{"formula": "PoO₂", "sg": "Fm-3m", "xc": "r2SCAN", "E_form [eV/atom]": -1.02, "lab value": "formation enthalpy -60 kcal/mol (298 K)"}
{"formula": "CsNaBa2I4", "sg": "P21/c", "xc": "r2SCAN+rVV10", "mass fraction released as I in the first step [%]": 40.6}
{"formula": "Bi₂Ba₃Si₃O₁₂", "sg": "P-1", "xc": "HSEsol", "calculated bandgap [eV]": 4.33}
{"formula": "WTlSe₂Cl", "sg": "Pca2₁", "xc": "HSE06", "calculated bandgap [eV]": 2.02}
{"formula": "GaMnSr₂O₅", "sg": "P4/nmm", "xc": "r2SCAN+U", "calculated E_g^dir [eV]": 1.50}
{"formula": "aragonite CaCO3", "sg": "Pnma", "xc": "PBE", "cell volume per atom [Å³/atom]": 11.7, "lab value": "volume 11.35 Å³/atom (diffraction)"}
{"formula": "AlYBaSe₄", "sg": "P2₁", "xc": "HSE06", "calculated E_g^dir [eV]": 2.73}
{"formula": "Pt₄Lu₃Si₄", "sg": "Immm", "xc": "r2SCAN", "E_form [eV/atom]": -1.15}